Q: What does DD-r2SCANH give for In3AlSb4 (R3m)?
A: The computed minimum vertical band gap is 0.678 eV.

Experiment gives unstrained GaN (wurtzite, P63mc) a band gap of 3.5 eV.
Task: estimate the GW (G0W0 from PBEsol) result for wurtzite GaN (uniaxial [11-20] strain of +1.2%) (remark: doubtful: the result may have an error that comes from the set-up or the analysis).
Answer: computed minimum vertical band gap 2.977 eV

Q: What does DFT (LDA) give for Al5C3N (P6_3mc, #186) (uniaxial [11-20] strain of +1%)?
A: The computed minimum vertical band gap is 1.502 eV.

Task: estimate the DFT-HSE06 result for GaTaO4 (Cmmm, #65) (uniaxial [100] strain of +2%).
Answer: computed minimum vertical band gap 3.473 eV

Q: What does sX-LDA give for H4SnNCl3 (R3, #146)?
A: The computed minimum vertical band gap is 2.186 eV.

Task: estimate the TPSSh result for BaSr2CaSe4 (Cmmm, #65) ((010) biaxial strain, ε = -0.75%).
Answer: computed minimum vertical band gap 2.696 eV

Task: estimate the N12 result for KLiO (Cmce, #64) (applied [100]–[010] shear of +2.25%).
Answer: computed minimum vertical band gap 2.727 eV

Task: estimate the DFT-PBEsol result for Zn2SnGeP4 (I-4, #82) (applied [100]–[001] shear of +1.2%).
Answer: computed minimum vertical band gap 1.046 eV

Q: What does HISS give for H4ZnO2Br2 (C2/m, #12)?
A: The computed minimum vertical band gap is 5.319 eV.

Q: What does DFT-r2SCAN give for orthorhombic ZnSiN2 (Pna21) (+5.4% shear strain between [001] and [100])?
A: The computed minimum vertical band gap is 4.078 eV.

Q: What does DFT-HSE06 give for Be2Hg4TeSe5 (Cm, #8) (-4.5% biaxial strain in (001), no Poisson relaxation)?
A: The computed minimum vertical band gap is 1.136 eV, the ΔE vs. the undeformed cell is 47.10 meV atom⁻¹ and the ⟨σ∥⟩ (tension positive) is -7.184 GPa.

Task: estimate the DFT-r2SCAN result for Sr4PbTeSe4 (I4/m).
Answer: computed minimum vertical band gap 2.181 eV

Q: What does DFT-HSE06 give for BeZnSe2 (R3m) (+1% uniaxial strain along [0001])?
A: The computed minimum vertical band gap is 3.328 eV.

Q: What does evGW0@PBEsol give for Cu2AlBSe4 (I-4, #82) (uniaxial [001] strain of -3%)?
A: The computed minimum vertical band gap is 2.276 eV.

Experimentally, LiI (Fm-3m) has a band gap of 6.0 eV.
Task: estimate the DFT-PBEsol result for LiI (P6_3/mmc, #194).
Answer: computed minimum vertical band gap 3.822 eV

Q: What does DFT-HSE06 give for Ba5SrS2Se4 (C2/m, #12)?
A: The computed minimum vertical band gap is 3.042 eV.